Calculated properties

HfSiN2O in Cm; MACE-MPA-0 (machine-learned potential); shear modulus (Hill average) 58.71 GPa; Young's modulus (Hill average) 146.3 GPa; Poisson's ratio (Hill average) 0.246; longitudinal speed of sound in a polycrystal 5.473 km/s; transverse speed of sound in a polycrystal 3.177 km/s; elastic Debye temperature 432.4 K
Sn2GeSi2 in R3m; MACE-MPA-0 (machine-learned potential); shear modulus (Hill average) 19.62 GPa; Young's modulus (Hill average) 52.69 GPa; elastic constant C11 73.46 GPa; elastic constant C12 38.03 GPa; elastic constant C13 44.14 GPa; elastic constant C33 118.5 GPa
cubic barium stannate in Pm-3m; DFT (LDA); shear modulus (Hill average) 103.6 GPa; Young's modulus (Hill average) 256.8 GPa; elastic constant C11 307.2 GPa; elastic constant C12 92.90 GPa; elastic constant C44 101.2 GPa; Poisson's ratio (Hill average) 0.240; vs experiment: shear modulus 99.9 GPa (polycrystal, 95% dense, ultrasonic pulse-echo), Young's modulus 244 GPa (cubic, ceramic), Poisson's ratio 0.22 (cubic, ceramic, 298 K, about 95% dense, derived from measured E and G)
TiNb3CN3 in P4/mmm; PET-OMat-S (machine-learned potential); shear modulus (Hill average) 130.1 GPa; Young's modulus (Hill average) 338.1 GPa; elastic constant C11 572.3 GPa; elastic constant C12 136.7 GPa; elastic constant C13 135.3 GPa; elastic constant C33 562.3 GPa
Cd$_6$S$_3$SeTe$_2$ in P3m1; DFT (PBEsol) (remark: doubtful); shear modulus (Hill average) 12.13 GPa; Young's modulus (Hill average) 33.73 GPa; elastic constant C11 65.82 GPa; elastic constant C12 47.62 GPa; elastic constant C13 37.49 GPa; elastic constant C33 81.68 GPa
Hf6GaPb in Pm-3; MACE-MPA-0 (machine-learned potential); shear modulus (Hill average) 46.13 GPa; Young's modulus (Hill average) 117.3 GPa; elastic constant C11 162.9 GPa; elastic constant C12 46.55 GPa; elastic constant C44 39.48 GPa; Poisson's ratio (Hill average) 0.271
alpha-quartz silica in P3$_2$21; DFT (PBE); shear modulus (Hill average) 42.21 GPa; Young's modulus (Hill average) 87.41 GPa; energy relative to the P41212 structure 7.68 meV/atom; vs experiment: shear modulus 45 GPa (quartz), Young's modulus 76 GPa (quartz, single crystal, whisker, along whisker axis)
Pb$_2$Mo in P6$_2$22; DFT (PBE); shear modulus (Hill average) 37.46 GPa; Young's modulus (Hill average) 98.46 GPa; elastic constant C11 121.0 GPa; elastic constant C12 57.15 GPa; elastic constant C13 67.97 GPa; elastic constant C33 187.5 GPa
ZnNiTi2O6 in R3; rigid-ion Morse (force field); shear modulus (Hill average) 78.37 GPa; Young's modulus (Hill average) 203.9 GPa; elastic constant C11 333.8 GPa; elastic constant C12 132.5 GPa; elastic constant C13 83.33 GPa; elastic constant C33 282.6 GPa
2H-gallium antimonide; DFT (r2SCAN); shear modulus (Hill average) 32.49 GPa; Young's modulus (Hill average) 81.12 GPa; elastic constant C11 99.77 GPa; elastic constant C12 37.89 GPa; elastic constant C13 21.47 GPa; vs experiment: GaSb (F-43m): Young's modulus 85 GPa (polycrystal, 298 K); GaSb (phase not stated): shear modulus 34.2 GPa (isotropic average)
ZrCo6Si6 in P6/mmm; MACE-MPA-0 (machine-learned potential); shear modulus (Hill average) 106.0 GPa; Young's modulus (Hill average) 270.7 GPa; elastic constant C11 333.4 GPa; elastic constant C12 131.4 GPa; elastic constant C13 110.4 GPa; elastic constant C33 463.6 GPa
AlIn$_2$N$_3$ in P3m1; DFT (PBEsol); shear modulus (Hill average) 64.12 GPa; Young's modulus (Hill average) 168.6 GPa; elastic constant C11 250.2 GPa; elastic constant C12 101.6 GPa; elastic constant C13 88.29 GPa
Al$_3$InMg$_2$O$_8$ in Cm; SevenNet-0 (machine-learned potential); shear modulus (Hill average) 63.97 GPa; Young's modulus (Hill average) 169.6 GPa; Poisson's ratio (Hill average) 0.326; longitudinal speed of sound in a polycrystal 7.764 km/s; transverse speed of sound in a polycrystal 3.946 km/s; elastic Debye temperature 596.6 K
AlCdAgSc in F-43m; PET-OMat-S (machine-learned potential); shear modulus (Hill average) 24.10 GPa; Young's modulus (Hill average) 65.17 GPa; elastic constant C11 84.73 GPa; elastic constant C12 67.80 GPa; elastic constant C44 46.92 GPa; Poisson's ratio (Hill average) 0.352
CrTaNb4N6 in P3m1; MACE-MPA-0 (machine-learned potential); shear modulus (Hill average) 98.57 GPa; Young's modulus (Hill average) 268.3 GPa; elastic constant C11 553.6 GPa; elastic constant C12 215.6 GPa; elastic constant C13 171.3 GPa; elastic constant C33 673.4 GPa
ZnS (zinc sulfide) in P6$_2$22; rev-vdW-DF2; shear modulus (Hill average) 39.73 GPa; Young's modulus (Hill average) 102.3 GPa; Poisson's ratio (Hill average) 0.287; longitudinal speed of sound in a polycrystal 5.426 km/s; transverse speed of sound in a polycrystal 2.966 km/s; elastic Debye temperature 376.4 K; vs experiment: ZnS (F-43m): Young's modulus 73.8 GPa (multispectral grade, hot isostatically pressed); ZnS (phase not stated): longitudinal speed of sound 5.47 km/s; ZnS (sphalerite, F-43m): Poisson's ratio 0.31, transverse speed of sound 2.56 km/s (mean value for mineral); ZnS (zincblende, F-43m): Debye temperature 315 K; ZnS (β, F-43m): shear modulus 31.2 GPa
TaWC$_2$ in P4/mmm, using the NbTaC$_2$ cell parameters; MACE-MPA-0 (machine-learned potential); shear modulus (Hill average) 136.6 GPa; Young's modulus (Hill average) 354.6 GPa; elastic constant C11 475.3 GPa; elastic constant C12 242.0 GPa; elastic constant C13 172.4 GPa; elastic constant C33 509.6 GPa
PbSnSi$_6$ in P-42m; GFN1-xTB (tight binding); shear modulus (Hill average) 28.62 GPa; Young's modulus (Hill average) 75.88 GPa; elastic constant C11 99.42 GPa; elastic constant C12 57.83 GPa; elastic constant C13 58.07 GPa; elastic constant C33 106.2 GPa
LuGaO$_3$ in R3, using the GaScO$_3$ cell parameters; PET-MAD-S 1.6 (machine-learned potential); shear modulus (Hill average) 74.22 GPa; Young's modulus (Hill average) 199.1 GPa; elastic constant C11 381.4 GPa; elastic constant C12 185.3 GPa; elastic constant C13 129.2 GPa; elastic constant C33 275.6 GPa
NiIrSi$_4$ in R-3m; MACE-MPA-0 (machine-learned potential); shear modulus (Hill average) 35.45 GPa; Young's modulus (Hill average) 99.42 GPa; elastic constant C11 202.9 GPa; elastic constant C12 143.2 GPa; elastic constant C13 147.8 GPa; elastic constant C33 252.7 GPa
WMo$_2$HfN$_2$ in P4mm; PET-OMat-S (machine-learned potential); shear modulus (Hill average) 136.2 GPa; Young's modulus (Hill average) 350.7 GPa; elastic constant C11 428.3 GPa; elastic constant C12 229.1 GPa; elastic constant C13 171.5 GPa; elastic constant C33 479.6 GPa
ordered Sn$_{0.5}$Si$_{0.5}$O$_2$ in Pnc2; MACE-MPA-0 (machine-learned potential); shear modulus (Hill average) 56.23 GPa; Young's modulus (Hill average) 148.2 GPa; Poisson's ratio (Hill average) 0.318; longitudinal speed of sound in a polycrystal 6.063 km/s; transverse speed of sound in a polycrystal 3.131 km/s; elastic Debye temperature 481.7 K
rock-salt magnesium sulfide; AM05; shear modulus (Hill average) 54.36 GPa; Young's modulus (Hill average) 132.1 GPa; elastic constant C11 150.0 GPa; elastic constant C12 40.65 GPa; elastic constant C44 54.14 GPa
Cu2AsBr in P3m1; PET-OMat-S (machine-learned potential); shear modulus (Hill average) 10.01 GPa; Young's modulus (Hill average) 28.18 GPa; elastic constant C11 54.53 GPa; elastic constant C12 38.88 GPa; elastic constant C13 48.00 GPa; elastic constant C33 120.4 GPa